Computed values

At the DFT-r2SCAN level, La2Cr2O3Se2 (I4/mmm) (on the lattice of La2Cr2O3S2) (remark: without LO-TO splitting) shows a top zone-centre optical mode of 482 1/cm. At the DFT-PBEsol level, GaSnSb (P-3m1) (+1.5% uniaxial strain along [1-100]) (remark: without LO-TO splitting) shows a top zone-centre optical mode of 237 1/cm. According to DFT-PBEsol, Sc2SbTe (P4/mmm) (remark: without LO-TO splitting) has a top zone-centre optical mode of 223 1/cm. At the DFT-r2SCAN level, Al2TeSe4 (I4/m) (remark: without LO-TO splitting) shows a top zone-centre optical mode of 419 1/cm. According to DFT-HSE06, SnHg3S4 (P-43m) (remark: without LO-TO splitting) has a top zone-centre optical mode of 267 1/cm. At the PET-MAD-S 1.6 (machine-learned potential) level, ordered GaP0.6Sb0.4 (R3m) (remark: without LO-TO splitting) shows a top zone-centre optical mode of 376 1/cm. According to r2SCAN+D3(BJ)-ATM, LaLi2InO4 (P-3m1) (remark: without LO-TO splitting) has a top zone-centre optical mode of 897 1/cm. According to rVV10, V3Te2 (I4/mmm) (remark: without LO-TO splitting) has a top zone-centre optical mode of 323 1/cm. At the PET-OMat-S (machine-learned potential) level, ZnZrRuRh (F-43m) (remark: without LO-TO splitting) shows a top zone-centre optical mode of 183 1/cm. At the PET-OMat-S (machine-learned potential) level, BeLi2SiTe4 (I-4) (remark: without LO-TO splitting) shows a top zone-centre optical mode of 439 1/cm. According to MACE-MPA-0 (machine-learned potential), In3BN4 (P-43m) (remark: without LO-TO splitting) has a top zone-centre optical mode of 654 1/cm. According to DFT-PBEsol, Zr2GaN (R-3m) (remark: without LO-TO splitting) has a top zone-centre optical mode of 525 1/cm. At the DFT-r2SCAN level, GaAl2B2N5 (Imm2) (remark: without LO-TO splitting) shows a top zone-centre optical mode of 1053 1/cm. According to GFN1-xTB (tight binding), ordered AlP0.5As0.375Sb0.125 (P3m1) (-2.25% uniaxial strain along [11-20]) (remark: without LO-TO splitting) has a top zone-centre optical mode of 468 1/cm. According to DFT-PBEsol, Sc5AuS8 (F-43m) (remark: without LO-TO splitting) has a top zone-centre optical mode of 386 1/cm. According to DFT-HSE06, TaZn2Al (P4/mmm) (remark: without LO-TO splitting) has a top zone-centre optical mode of 321 1/cm. At the GFN1-xTB (tight binding) level, h-BN (P63/mmc) (+4.5% shear strain between [1-100] and [0001]) (remark: doubtful: the differences between the cells may be largely numerical noise or rounding; without LO-TO splitting) shows a top zone-centre optical mode of 1254 1/cm. Experimentally, unstrained BN (hexagonal, AA' stacking, P63/mmc) has a highest zone-centre phonon of 1366 cm⁻¹ (Raman spectroscopy). At the DFT-PBEsol level, cubic spinel Zn2SiO4 (remark: without LO-TO splitting) shows a top zone-centre optical mode of 802 1/cm. At the DFT-HSE06 level, SrLiSb (P-6m2) (remark: without LO-TO splitting) shows a top zone-centre optical mode of 383 1/cm. At the DFT-r2SCAN level, ordered AuGaTe1.5Se0.5 (C2) (-2.4% biaxial strain in the (001) plane) (remark: without LO-TO splitting) shows a top zone-centre optical mode of 226 1/cm. At the SevenNet-l3i5 (machine-learned potential) level, K2HfCl2Br4 (C2/m) (remark: without LO-TO splitting) shows a top zone-centre optical mode of 275 1/cm. According to DFT-r2SCAN, LaZrTaO6 (P-31c) (on the lattice of LaTiTaO6) (remark: without LO-TO splitting) has a top zone-centre optical mode of 785 1/cm. At the DFT-r2SCAN level, Cu4TiS4 (I-42m) (remark: without LO-TO splitting) shows a top zone-centre optical mode of 440 1/cm. According to DFT-HSE06, Pd2InTi (P4/mmm) (remark: without LO-TO splitting) has a top zone-centre optical mode of 239 1/cm. At the HSE06+D3(BJ) level, Na2PtI6 (R-3) (+3% uniaxial strain along [11-20], other dimensions held) (remark: without LO-TO splitting) shows a top zone-centre optical mode of 189 1/cm. At the DFT-PBEsol level, AlB4N5 (I-4m2) (-0.75% biaxial strain in the (001) plane) (remark: without LO-TO splitting) shows a top zone-centre optical mode of 1202 1/cm. At the PET-OMat-S (machine-learned potential) level, Au5Al3 (Cmmm) (remark: doubtful: it relaxed to a cell whose proportions differ from the given one's by over 8%; without LO-TO splitting) shows a top zone-centre optical mode of 276 1/cm. According to rVV10, HfTa2Pt2S10 (C2/m) (-1.5% biaxial strain in the (100) plane) (remark: without LO-TO splitting) has a top zone-centre optical mode of 359 1/cm. At the PET-MAD-S 1.6 (machine-learned potential) level, InAl2GaAsBi3 (Pm) (on the lattice of InAl2GaAsSb3) (remark: without LO-TO splitting) shows a top zone-centre optical mode of 342 1/cm. At the r2SCAN+D3(BJ) level, AsSeCl (C2/m) (at 3 GPa) (remark: without LO-TO splitting) shows a top zone-centre optical mode of 290 1/cm. At the DFT-r2SCAN level, Ta2Ni2Sn (Cmmm) (on the lattice of Zr2Ni2Sn) (remark: without LO-TO splitting) shows a top zone-centre optical mode of 256 1/cm. At the DFT-r2SCAN level, Ti2InN (R-3m) (remark: without LO-TO splitting) shows a top zone-centre optical mode of 575 1/cm.